Computed values

We ran r²SCAN+rVV10 on CdGa<sub>4</sub>Sb<sub>4</sub>S (space group R3m, rhombohedral) and found that its bulk modulus is 56 GPa. We ran DFT-HSE06 on inverse spinel NiMn<sub>2</sub>O<sub>4</sub> (space group P4<sub>1</sub>22, tetragonal) and found that its largest atomic moment is 3.99 μB, its magnetisation is 0.95 T and its lead of parallel spins over the best other order is -36 meV per magnetic atom. Experiment gives NiMn2O4 (spinel, Fd-3m) a saturation moment per atom of 0.25 μB. We ran r²SCAN+rVV10 on K2LiDyCl6 (space group R3) (remark: 4f moments left out) and found that its magnetic moment is 0.00 μB/atom. When RhIrPt (space group I4mm, tetragonal) is calculated with DFT-r2SCAN, the largest atomic moment is 0.89 μB, the magnetisation is 0.15 T, the size of the spin polarisation at Fermi level is 3 % and the lead of parallel spins over the best other order is 6 meV per magnetic atom. When TlBiS2 (space group R-3m) is calculated with optB86b-vdW, the volume is 26.9 Å³/atom. Experimentally, it has a volume of 26.59 Å³/atom (295 K, diffraction). We ran DFT-r2SCAN on Zr<sub>3</sub>Cd<sub>2</sub>B<sub>4</sub> (space group P-3m1, trigonal) and found that its shear modulus is 70.6 GPa and its Young's modulus is 181 GPa. We ran DFT-r2SCAN on V2Ni3 (space group Immm) and found that its bulk modulus is 230 GPa. We ran DFT-PBE on Cs3Bi7 (space group R3) and found that its formation energy is -0.22 eV/atom.